GGA-PBEsol gives Mo2RePt3 (Pmma) an enthalpy of formation of -0.3 eV per atom. r²SCAN gives Pd5Cu12As6 (P31m) an enthalpy of formation of -0.1 eV per atom. r²SCAN gives A15 Ta3Si an enthalpy of formation of -0.3 eV per atom. When Ta3Si (P42/n) is measured, the formation enthalpy is -37 kcal/mol (298 K). r2SCAN+rVV10 predicts that tetragonal GaOF (I-42d) (no spin) has an enthalpy of formation of -2.5 eV per atom. r2SCAN+rVV10 gives 1T-silicon ditelluride an enthalpy of formation of 0.0 eV per atom. r2SCAN0 gives rhombohedral RbZn7Pd7TaF48 (R3) an enthalpy of formation of -2.1 eV per atom. r²SCAN predicts that trigonal sodium lutetium tetrafluoride (P3) has an enthalpy of formation of -4.0 eV per atom. r²SCAN predicts that trigonal Mg4PoSe3 (P-3m1) has an enthalpy of formation of -1.2 eV per atom. r²SCAN predicts that trigonal ZrAl4C4 (P-3m1) has an enthalpy of formation of -0.4 eV per atom. r2SCAN+rVV10 predicts that β-anhydrous magnesium chloride (P-3m1) has an enthalpy of formation of -2.2 eV per atom. Measurements on MgCl2 (R-3m) find a formation enthalpy of -641.7 kJ/mol, or -2.217 eV/atom (298 K, reviewed thermochemical data). r²SCAN gives orthorhombic Ti3N2 (Cmcm) an enthalpy of formation of -1.6 eV per atom. r2SCAN+rVV10 predicts that trigonal K2Na4Ba3O6 (P-3m1) has an enthalpy of formation of -1.9 eV per atom. r²SCAN predicts that tetragonal KLaNi4Si4 (P4/mmm) has an enthalpy of formation of -0.5 eV per atom. r²SCAN predicts that tetragonal HfNi4As2 (P4_2/mnm) has an enthalpy of formation of -0.5 eV per atom. r2SCAN+rVV10 gives rhombohedral Sr4YBi2AlO12 (R-3) an enthalpy of formation of -2.6 eV per atom. r2SCAN+rVV10 predicts that Rb15Ag8Tb8CuCl48 (R3m) has an enthalpy of formation of -2.1 eV per atom. r²SCAN predicts that monoclinic La2Be2SiO7 (C2/c) has an enthalpy of formation of -3.4 eV per atom. r²SCAN gives monoclinic Li2Ga2W3TeO16 (P2) an enthalpy of formation of -2.1 eV per atom. r2SCAN+rVV10 gives trigonal KHf6N8 (P-3m1) an enthalpy of formation of -1.8 eV per atom. r2SCAN+rVV10 gives trigonal Sb8O11 (P3m1) an enthalpy of formation of -1.4 eV per atom. r²SCAN gives TaAlB4 (P6/mmm) an enthalpy of formation of -0.4 eV per atom. r²SCAN gives Ca3PtO6 (R-3) an enthalpy of formation of -2.1 eV per atom. r²SCAN predicts that rhombohedral BaHfP2 (R-3m) has an enthalpy of formation of -1.3 eV per atom. r²SCAN gives L21 Pd2ZrAl an enthalpy of formation of -0.8 eV per atom. vdW-DF3-opt2 gives orthorhombic Ba8Zr3TiSe2S14 (Cmmm) an enthalpy of formation of -2.0 eV per atom. r²SCAN gives orthorhombic Pt6Cu5As (Immm) an enthalpy of formation of -0.2 eV per atom. r2SCAN+U predicts that Fe2WO6 (Pbcn) has an enthalpy of formation of -1.9 eV per atom. r²SCAN gives orthorhombic CdIn3GeN5 (P222_1) an enthalpy of formation of -0.1 eV per atom. r²SCAN predicts that rhombohedral Mo3Te3S (R-3) has an enthalpy of formation of -0.4 eV per atom. GGA-PBEsol gives hexagonal Hf12Pb5B6Bi4 (P-62m) an enthalpy of formation of -0.4 eV per atom. r²SCAN predicts that CsRbLa2Th2Ti2O12 (P1) has an enthalpy of formation of -3.4 eV per atom. r²SCAN gives monoclinic Ba2PdSi (P2_1/m) an enthalpy of formation of -0.6 eV per atom.